Simulation summary

As measured, unstrained BeI2 (Ibam) has a volume of 34.29 Å³/atom (diffraction). MACE-MPA-0+D3(BJ) (machine-learned potential) predicts that alpha-BeI2 (Ibam) (under uniaxial strain of -0.8% in the [001] direction) has a V/N of 32.0 Å³ per atom.

As measured, Cr2O3 (R-3c) at ambient pressure has a volume of 9.64 Å³/atom (diffraction). rigid-ion Morse (force field) gives Cr2O3 (R-3c) (at 2.5 GPa) a V/N of 9.7 Å³ per atom.

When Ni3Sn2S2 (R-3m) at ambient pressure is measured, the volume is 16.25 Å³/atom (diffraction). GGA-PBEsol predicts that shandite-type Ni3Sn2S2 (at a pressure of 10 GPa) has a V/N of 14.4 Å³ per atom.

r²SCAN gives TaNbAsP (Pmm2) (-0.75% biaxial strain parallel to (001)) a V/N of 16.5 Å³ per atom.

When unstrained La3In (Pm-3m) is measured, the volume is 32.88 Å³/atom (diffraction). PET-OMat-S (machine-learned potential) predicts that La3In (P63/mmc) (-1.2% biaxial strain parallel to (10-10)) has a V/N of 32.7 Å³ per atom.

LDA predicts that Ti4CN (I-4m2) (-1% uniaxial strain along [100]) has a V/N of 12.3 Å³ per atom.

PET-MAD-S 1.6 (machine-learned potential) gives CsRbPb2Br6 (P4/mmm) a V/N of 41.6 Å³ per atom.

LDA predicts that LiPt4Au2Cd (Pmmm) has a V/N of 15.3 Å³ per atom.

LAK gives InGaN2 (P-4m2) a V/N of 13.9 Å³ per atom.

GFN1-xTB (tight binding) predicts that CaTi4Se8 (R-3m) (remark: doubtful: it relaxed to a cell whose proportions differ from the given one's by over 8%) has a V/N of 19.1 Å³ per atom.

As measured, CdS (F-43m) has a volume of 24.81 Å³/atom (diffraction). SevenNet-0 (machine-learned potential) predicts that zinc-blende CdS (F-43m) has a V/N of 26.2 Å³ per atom.

PET-OMat-S (machine-learned potential) gives Cd3Y2In3 (P-6m2) a V/N of 27.9 Å³ per atom.

SevenNet-l3i5 (machine-learned potential) predicts that WMoN2 (Pmc21) (+3% biaxial strain parallel to (100)) has a V/N of 10.7 Å³ per atom.

PET-OMat-S (machine-learned potential) predicts that HgZnSTe (P3m1) (+0.75% biaxial strain parallel to (0001)) has a V/N of 28.5 Å³ per atom.

r2SCAN+D3(BJ) gives GaB5N3P3 (P3m1) (at 4.5 GPa) a V/N of 9.4 Å³ per atom.

In experiments on unstrained CsO2 (I4/mmm), the volume is 24.55 Å³/atom (diffraction). GGA-PBEsol gives tetragonal CsO2 (+1% biaxial strain parallel to (001)) a V/N of 22.6 Å³ per atom.

GGA-PBE gives Sm2Fe15Co2 (Cm) a V/N of 13.7 Å³ per atom.

PET-OMAD-S+D3(BJ) (machine-learned potential) gives W4S5Se3 (P3m1) (-2% biaxial strain parallel to (0001)) a V/N of 16.8 Å³ per atom.

EAM (force field) predicts that FeNi5 (P-3m1) (under uniaxial strain of +2.4% in the [0001] direction) has a V/N of 11.2 Å³ per atom.

When unstrained TiO2 (P21/c) is measured, the volume is 8.68 Å³/atom (diffraction). revPBE predicts that baddeleyite TiO2 (-1.5% biaxial strain parallel to (010)) has a V/N of 10.0 Å³ per atom.

rigid-ion Morse (force field) predicts that MgZn2O3 (Cm) has a V/N of 11.8 Å³ per atom.

PET-OMAD-S (machine-learned potential) predicts that Mo2Co (Fm-3m) (at 6 GPa) has a V/N of 14.8 Å³ per atom.

In the lab, unstrained MnCO3 (R-3c) shows a volume of 10.28 Å³/atom (diffraction). r²SCAN gives calcite-type MnCO3 (+1% biaxial strain parallel to (10-10)) a V/N of 10.3 Å³ per atom.

GGA-PBEsol gives MnFeNi6 (P4/mmm) (+0.5% biaxial strain in the (001) plane) a V/N of 10.8 Å³ per atom.

GGA-PBEsol gives SnH2 (Fm-3m) a V/N of 12.2 Å³ per atom.

MACE-MPA-0+D3(BJ) (machine-learned potential) gives β-Ge3N4 (P63/m) a V/N of 12.5 Å³ per atom.

As measured, BaZrO3 (Pm-3m) has a volume of 14.73 Å³/atom (diffraction). rigid-ion Morse (force field) gives cubic BaZrO3 (Pm-3m) a V/N of 14.8 Å³ per atom.

Experiment gives LuNiSb (F-43m) a volume of 20.04 Å³/atom (diffraction). GGA-PBE gives half-Heusler LuNiSb (F-43m) a V/N of 20.8 Å³ per atom.

GGA-PBEsol gives PdNiCu4Ga4 (P4mm) a V/N of 13.0 Å³ per atom.

As measured, unstrained GaSe (P63/mmc) has a volume of 24.24 Å³/atom (diffraction). PET-MAD-S 1.6+D3(BJ) (machine-learned potential) predicts that 2H β-GaSe (-0.75% biaxial strain parallel to (0001)) has a V/N of 24.1 Å³ per atom.

SevenNet-0+D3(BJ) (machine-learned potential) predicts that HfZrTi2O8 (C2/m) (-0.5% biaxial strain parallel to (100)) has a V/N of 11.6 Å³ per atom.

GFN1-xTB (tight binding) gives Ge5C3 (Cm) a V/N of 15.5 Å³ per atom.